First-principles data

- ThOS (space group #129): PBEsol calculated direct gap E<sub>g</sub>,dir 0.907 eV; vs experiment: band gap = 2.22 eV (single crystal, single-crystal optical absorption)
- CdAl2SnSb4 (space group Cm), (010) surface, 11.2 Å film: vdW-DF calculated direct gap E<sub>g</sub>,dir 0.463 eV
- SnPtSSe<sub>3</sub> (space group #6), ultrathin sheet, layer count 2: PBE calculated direct gap E<sub>g</sub>,dir 1.080 eV
- MgZnCl4 (space group C2/m), sheet, 2 layers: HSE06@PBE calculated direct gap E<sub>g</sub>,dir 6.058 eV
- Li<sub>2</sub>PdH<sub>4</sub> (space group #139), (101) facet, thickness t = 7.4 Å: PBEsol calculated direct gap E<sub>g</sub>,dir 2.110 eV
- NaBiSe<sub>2</sub> (space group #160), (11-20) facet, thickness t = 9.8 Å: HSE06@PBE calculated direct gap E<sub>g</sub>,dir 2.085 eV
- GaAl3As4 (space group Cm), (010) surface, 9.9 Å film: HSE06@PBE calculated direct gap E<sub>g</sub>,dir 2.393 eV; vs experiment: bulk Ga0.25Al0.75As (alloy, F-43m): smallest direct gap = 2.42 eV (300 K, Schottky barrier photoresponse)
- HfTiS4 (space group Cmmm), (010) surface, 16.8 Å film: HSE06 calculated direct gap E<sub>g</sub>,dir 0.958 eV